First-principles data

K4BaSi3O9 (Ama2) was studied in r2SCAN meta-GGA, where its refractive indices for light polarised (along a) equals 1.603, its refractive indices for light polarised (along b) equals 1.605 and its refractive indices for light polarised (along c) equals 1.601.

Within r2SCAN meta-GGA, BaCaMgSb2 (Cmc21) is found to have a refractive indices for light polarised (along a) of 3.040, a refractive indices for light polarised (along b) of 3.032 and a refractive indices for light polarised (along c) of 2.995.

In the lab, MgSe (phase not stated) shows a refractive index of 2.44 (at 589 nm) and a refractive index of 2.42 (at 589 nm). Within r2SCAN and r2SCAN+rVV10, B4 MgSe is found to have a refractive indices for light polarised (across c) of 2.050 and a refractive indices for light polarised (along c) of 2.074.

Within r2SCAN meta-GGA, BeCdSi2As4 (I-4) is found to have a refractive indices for light polarised (across c) of 3.254 and a refractive indices for light polarised (along c) of 3.307.

Bi2MgTiO6 (R3) was studied in r2SCAN meta-GGA, where its refractive indices for light polarised (across c) equals 2.437 and its refractive indices for light polarised (along c) equals 2.329.

Within r2SCAN meta-GGA, TeSe2O6 (R3) is found to have a refractive indices for light polarised (across c) of 2.332 and a refractive indices for light polarised (along c) of 1.971.

TeSe4 (Cc) was studied in r2SCAN meta-GGA, where its refractive indices for light polarised (at θ = 62° from z and φ = 0° from x) equals 2.754, its refractive indices for light polarised (along b) equals 3.199 and its refractive indices for light polarised (along c) equals 3.841.

Within r2SCAN meta-GGA, HgZn3Te4 (Pmn21) is found to have a refractive indices for light polarised (along a) of 2.925, a refractive indices for light polarised (along b) of 2.902 and a refractive indices for light polarised (along c) of 2.944.

Measurements on KSi2BO6 (P212121) find a refractive index of 1.561 (at 589 nm, least principal value, immersion). lisitsynite (KSi2BO6) was studied in r2SCAN meta-GGA, where its refractive indices for light polarised (along a) equals 1.566, its refractive indices for light polarised (along b) equals 1.565 and its refractive indices for light polarised (along c) equals 1.566.

Within r2SCAN meta-GGA, Cu3TeS3F (R3m) is found to have a refractive indices for light polarised (across c) of 3.308 and a refractive indices for light polarised (along c) of 2.643.

TaSeO5 (P1) was studied in r2SCAN meta-GGA, where its refractive indices for light polarised (at θ = 80° from z and φ = 146° from x) equals 1.842, its refractive indices for light polarised (at θ = 61° from z and φ = −118° from x) equals 1.869 and its refractive indices for light polarised (at θ = 31° from z and φ = 38° from x) equals 1.925.

Within r2SCAN meta-GGA, LiH2PO4 (Pna21) is found to have a refractive indices for light polarised (along a) of 1.485, a refractive indices for light polarised (along b) of 1.502 and a refractive indices for light polarised (along c) of 1.500.

C12H16AgBF4N4O2 (P-4) was studied in r2SCAN meta-GGA, where its refractive indices for light polarised (across c) equals 1.520 and its refractive indices for light polarised (along c) equals 1.578.

PtS2 (P63mc) was studied in r2SCAN meta-GGA, where its refractive indices for light polarised (across c) equals 3.865 and its refractive indices for light polarised (along c) equals 2.741.

MgGaAlTe2Se2 (P1) was studied in r2SCAN and r2SCAN+rVV10, where its refractive indices for light polarised (at θ = 82° from z and φ = −174° from x) equals 2.477, its refractive indices for light polarised (at θ = 71° from z and φ = 93° from x) equals 2.496 and its refractive indices for light polarised (at θ = 20° from z and φ = −62° from x) equals 2.573.

La5GaSe8 (I-4) was studied in r2SCAN and r2SCAN+rVV10, where its refractive indices for light polarised (across c) equals 3.022 and its refractive indices for light polarised (along c) equals 2.970.